MACE-MPA-0 (machine-learned potential) predicts that CuGeO2 (space group P4/nmm) (remark: doubtful: it includes the strain energy of another functional's geometry) has a heat of formation of -0.9 eV/atom.
DFT (r2SCAN) gives TaSiC₂ (space group P3m1) a lowest zone-centre optic mode frequency (negative when imaginary) of 67.87 cm⁻¹.
DFT (PBEsol) predicts that CoNiAl₂ (space group P4/mmm) (under biaxial strain of -3.6% in the (110) plane, other dimensions fixed) has a calculated Eg of 0.0 eV.
DFT (PBEsol) gives CdHgZnTe₃ (space group P3m1) ((0001) biaxial strain, ε = -2.4%) a strain perpendicular to the (0001) plane of 1.881 %.
DFT-LDA gives rock-salt LiCl a mean atomic volume of 15 A^3/atom. In experiments on LiCl (Fm-3m), the volume is 17.00 Å³/atom (diffraction).
DFT (PBE) predicts that a free-standing 2D crystal of HfNbS₄ (biaxially strained in plane by +2%) has a near-Fermi-level density of states (DOS, window half-width ≈ 0.2 eV) of 0.494 states/eV per atom, an E_strained − E_unstrained of 7.946 meV/atom and a mean in-plane 2D stress (positive = tensile) of 1.838 N/m.
DFT-LDA gives HfVSiGe (space group Cm) (remark: doubtful: it includes the strain energy of another functional's geometry) a heat of formation of -0.3 eV/atom.
r²SCAN+rVV10 gives HfGeN₂ (space group P4/mmm) a heat of formation of -0.7 eV/atom.
DFT (r2SCAN) gives InB₄Sb₅ (space group R3m) a heat of formation of 0.4 eV/atom.
revTPSS predicts that BiAlO3 (space group R3m) (+1.2% biaxial strain in the (0001) plane) has a calculated Eg of 2.4 eV.
DFT (PBEsol) predicts that PbSiP₂ (space group P3m1) has a density of 4.720 g/cm3, an average nearest-neighbour interatomic distance of 2.352 Å, a lattice constant a of 3.724 Å, a lattice constant c of 8.708 Å and an average distance from the P site to the atoms in its nearest-neighbour shell of 2.315 Å.
DFT-LDA predicts that HfMoTi₂O₈ (space group C222) (remark: doubtful: the average over energy may be far from the value at the Fermi level itself, and can even change the other way) has a near-Fermi-level density of states (DOS, window half-width ≈ 0.4 eV) of 0.429 states/eV per atom and a DOS spin polarization near EF of 52.23 %.
PW91 gives CSi₃ (space group R3m) a calculated Eg of 0.0 eV.
DFT (PBE) gives GaSc₄N₅ (space group R3̄m) a heat of formation of -1.5 eV/atom.
EAM (force field) predicts that FeCoPt₂ (space group F4̄3m) has a mean atomic volume of 12 A^3/atom.
MACE-MPA-0 (machine-learned potential) predicts that YAu₂Cd (space group Fm3̄m) (remark: without LO-TO splitting) has an ω_max(Γ) of 124 cm⁻¹.
DFT-LDA predicts that GaBN2 (space group P-62m) (at 1 GPa) has an electron effective mass m* of 0.33 m_0.
PBE+D3(BJ) predicts that Na2PbSnO4 (space group P-6m2) (at 5 GPa) has a calculated Eg of 0.0 eV.
DFT (PBE) predicts that Ga₂AsSb (space group Pmm2) ((001) biaxial strain, ε = -1%) has a mean atomic volume of 27 A^3/atom.
DFT (PBEsol) predicts that MnRuNiGe (space group F4̄3m) has a density of 9.493 g/cm3, an average nearest-neighbour interatomic distance of 2.537 Å, a lattice constant a of 5.858 Å and a ⟨d⟩ from the Ru site to its 8 NNs of 2.537 Å.
DFT (PBE) predicts that BaCu₂PCl (space group I4mm) has a lowest zone-centre optic mode frequency (negative when imaginary) of 10.26 cm⁻¹.
DFT (PBE) predicts that TaVSi4 (space group P2) has a mean atomic volume of 14 A^3/atom.
DFT (PBE) predicts that RuNi3Ge3Si (space group Pm) (+1.2% biaxial strain in the (001) plane) has a near-Fermi-level density of states (DOS, window half-width ≈ 0.2 eV) of 0.322 states/eV per atom, an E_strained − E_unstrained of 2.952 meV/atom and a mean in-plane stress σ∥ (positive = tensile) of 2.867 GPa.
DFT (r2SCAN) gives warwickite Fe2BO4 (space group Pnma) a net spin moment of 0.0 μ_B/atom.